- Ti3SiC in Cmcm, point defect Mo_Ti (14-fold site), site fraction 1/18: HISS density of states N(E) averaged over approximately EF ± 0.4 eV 0.386 states/eV per atom
- Nb5Si3 in Fmmm, V substituting for Nb (4-fold site), 1 in 20: r2SCAN+SOC density of states N(E) averaged over approximately EF ± 0.4 eV 0.408 states/eV per atom
- Cd7ZnS6Se2 in P3m1, neutral point defect V_S (site 6 of 6), 48-atom supercell, elemental reference states: rev-vdW-DF2 (remark: doubtful: it includes the strain energy of another functional's geometry) formation energy 2.49 eV
- Ca2Zn7Al in P-4m2, neutral point defect Ca_i, supercell of 30 atoms: LDA density of states N(E) averaged over approximately EF ± 0.4 eV 0.423 states/eV per atom
- Ti2TaMn3 in P4/mmm: PET-OMat-S (machine-learned potential) bulk modulus B 178 GPa
- Co2TlSe2 in I4/mmm: GGA-PBEsol unit-cell edge length a 3.774 Å, c 13.21 Å, theoretical density 8.475 g/cc, average nearest-neighbor distance 2.507 Å, shortest interatomic distance 2.302 Å [observed: a = 3.831, c = 13.44 Å (diffraction)]
- Ga4TeSeS2, neutral point defect S_Se in a sheet, supercell of 32 atoms: HSE (remark: doubtful) E_vac − E_VBM 6.07 eV
- Mg3PdAu in Cmcm: PET-OMat-S (machine-learned potential) ΔHf -0.56 eV atom⁻¹